crystal & space group & case & theory & result & experiment \\
\hline
zinc blende BePo & F-43m & - & HSE06 & calculated band gap 2.24 eV & - \\
Bi2S2Te & R3m & - & strained cells' stresses (r2SCAN+rVV10) & input longitudinal modulus for the AMSET calculation 62 GPa & - \\
N2SiTi4 & Cmcm & - & G₀W₀@r2SCAN & G0W0 quasiparticle lifetime of electrons 2 eV above the Fermi level 4.7 fs; electron IMFP at 2 eV (G0W0) 0.8 nm; electron IMFP at 5 eV (G0W0) 0.2 nm; G0W0 quasiparticle lifetime of holes 2 eV below the Fermi level 4.7 fs; hole λ_inel (2 eV, G₀W₀) 1.3 nm & - \\
alpha-AgGaO2 & R-3m & - & HSE06 & HSE06 conduction-band complexity factor 1.1; HSE06 conduction-band effective mass in the light-mass direction 0.25 m₀; HSE06 electron effective mass along the heaviest direction 0.49 m₀; assured Fermi surface complexity factor for electrons from HSE06 1.1; assured electron density-of-states effective mass (HSE06) 0.38 m₀; minimum vertical separation between the two lowest conduction bands near the CBM (HSE06, up to 5 eV) 4.62 eV & - \\
Cd2S3Zn & Cmc21 & temperature: 600, bands: hse06, carriers: electrons, doping: 19 & r2SCAN's bands fitted to HSE06's (with spin-orbit coupling) & E_CBM − E_VBM of the bands used (HSE06+SOC) 2.52 eV & - \\
Ba2CoGe2O7 & P-421m & - & r2SCAN+U+rVV10 & bulk modulus B 85 GPa & - \\
LaO6Y3 & Ia-3 & - & Boltzmann equation in r2SCAN & coherence fraction κ_C/(κ_P + κ_C) at 300 K from r2SCAN BTE calculations 9.09 %; lattice thermal conductivity anisotropy ratio κ_max/κ_min at 300 K (BTE, r2SCAN) 1.00; lowest directional κ_L at 300 K (r2SCAN, phonon BTE) 7.07 W/m·K; average phonon broadening relative to mode frequency at 300 K from the BTE with the r2SCAN functional 1.73 %; direction-averaged lattice contribution to the thermal conductivity at 300 K from Boltzmann transport theory at the r2SCAN level 7.07 W/m·K; direction-averaged κ_L (r2SCAN, 300 K, 20 nm grains) 2.37 W/m·K & - \\
Bi2ScS4Cl & C2/m & - & strained cells' stresses (r2SCAN+rVV10) & input longitudinal modulus for the AMSET calculation 88 GPa & - \\
MgO & F-43m & - & HSE06 & calculated band gap 5.30 eV & MgO (Fm-3m): band gap 8.0 eV (probably optical gap) \\
wolframite-type MgWO4 & P2/c & - & r2SCAN+U & 4-phonon to total scattering rate ratio τ_4ph⁻¹/τ_tot⁻¹ for heat-carrying modes (phonon BTE, r2SCAN+U, 300 K) 4.0 %; gain in phonon thermal conductivity at 300 K with a single isotope per element (r2SCAN with a Hubbard U) 1.03 % & - \\
RbTl3(TeO3)2 & P321 & - & HSE06 & volume per atom 22.9 Å^3/atom & - \\
Co3NiSi8 & Pm-3m & - & r²SCAN & ω_p,mid/ω_p,max (principal values) 1; total solar absorptance of a smooth, flat surface 45 %; visible light transmittance of a film 10 nm thick 51.9 %; Q_LSP (−ε′/ε″) at 555 nm 0.00; power reflection coefficient at 555 nm 29 %; variation of reflectance R with polarisation at 555 nm 0 points & - \\
moncheite (PtTe2) & - & - & r2SCAN+D4 & formation enthalpy -0.43 eV/atom & formation enthalpy -14 kcal/mol (298 K) \\
Cl3Cs & Pnma & - & a calculation of effective masses (r2SCAN on HSE06's structure, without spin-orbit coupling) & interband spacing to the next-higher band at the electron band edge 0.00 eV; minimum splitting between the top two valence bands near the VBM 0.00 eV; m_h* along the lightest direction 2.18 m₀; energy separation between the VBM and the opposite-spin valence band edge 0.00 eV; separation ΔE between the top valence band and the next lower band at the hole band edge 0.01 eV & - \\
rock-salt ZrN & Fm-3m & spin-orbit: if heavy & isotropic Eliashberg theory in r2SCAN & superconducting T_c within the isotropic approximation to Eliashberg theory 13.6 K & superconducting temperature 10.7 K (NaCl structure, approximate) \\
GaInO3 II & - & - & BSE on r2SCAN & O K-edge linear dichroism 0.90 Mb; BSE depth of the lowest-energy O K-edge XAS peak below the CBM -2.6 eV & - \\
AgMg2InSe4 & Cm & - & r2SCAN+rVV10 & volume per atom 26.7 Å^3/atom & - \\
alpha2-AlTi3(20-21) surface & - & - & r²SCAN & WF 4.10 eV & - \\
T2-B2SiV5 & - & - & r²SCAN & formation enthalpy -0.76 eV/atom & - \\
Ba2CuGeSi2 & Pmm2 & - & r2SCAN+rVV10 & bulk modulus B 59 GPa & - \\
Ni3In & Pm-3m & - & r²SCAN & maximum on-site magnetic moment 0.36 Bohr magnetons; magnetization 0.21 T; magnitude of the spin polarization at the Fermi level 65 %; energy gain of the FM state over the most stable alternative spin configuration 25 meV per magnetic atom & - \\
RaSe3V & Cmc21 & - & r²SCAN & volume per atom 27.4 Å^3/atom & - \\
CdI2-type Te2Zr & - & - & r2SCAN+rVV10 & formation enthalpy -1.05 eV/atom & formation enthalpy -294.1 kJ/mol (powder, 298.15 K, fluorine combustion calorimetry) \\
BLiSe2 & I-42d & - & r2SCAN+rVV10 & volume per atom 17.6 Å^3/atom & - \\